Calculated properties

GGA-PBE run on orthorhombic CrZrSi2 [No. 71] finished: heat of formation = -0.62 eV/atom
GGA-PBEsol run on orthorhombic Ag2PtH2 [No. 71] finished: density of electronic states g(E) within roughly 0.2 eV on either side of the Fermi level = 0.157 states/eV per atom
r²SCAN run on monoclinic Ni5Pt [No. 12] finished: net magnetic moment μ = 0.70 μB/atom
MACE-MPA-0 (machine-learned potential) run on orthorhombic In2CdSe2Te2 [No. 40] finished: B0 = 25 GPa
PET-MAD-S 1.6 (machine-learned potential) run on trigonal CdSiMoO6 [No. 149] (remark: without LO-TO splitting) finished: highest-frequency Γ mode without LO–TO splitting = 799 cm⁻¹
r²SCAN run on hexagonal AlNb4C3 [No. 194], -1.5% biaxial strain in the (11-20) plane finished: density of electronic states g(E) within roughly 0.4 eV on either side of the Fermi level = 0.286 states/eV per atom, strain energy = 8.747 meV per atom, average in-plane normal stress (+ tensile, − compressive) = -7.169 GPa
GGA-PBEsol run on monoclinic HfY2GeO7 [No. 8] finished: effective mass of electrons = 0.47 m0
GGA-PBEsol run on tetragonal RuTiBa2O6 [No. 123], -1.5% biaxial strain in the (001) plane, other dimensions held (remark: doubtful) finished: net magnetic moment μ = 0.02 μB/atom
GGA-PBE run on hexagonal Ga3In2Ti3 [No. 187] finished: volume = 18.6 Å^3/atom
PBE+D3 run on tetragonal Zn2CaSb2 [No. 139], at 4 GPa finished: volume = 23.0 Å^3/atom; vs experiment: Zn2CaSb2 (P-3m1) at ambient pressure: volume = 25.50 Å³/atom (diffraction)
PBE+D3(BJ) run on coccinite (mercury(II) iodide), +2.4% biaxial strain in the (001) plane finished: perpendicular strain ε⊥ along the (001) normal = -3.501 %
GGA-PBEsol run on rhombohedral GaPd3Ag3Sb [No. 160] finished: volume = 16.5 Å^3/atom